crystal; space group; experiment; functional; cell volume per atom [Å3/atom]
Li₂TaNbO₆; No. 146; -; GGA-PBE; 12
SrPbTi₂O₆; No. 121; -; SevenNet-0 (machine-learned potential); 12
ordered Sn₀.₅Ge₀.₅; No. 166; -; GGA-PBE; 30
galena (PbS); -; volume = 25.86 Å³/atom (120 K, diffraction); DFT-LDA; 25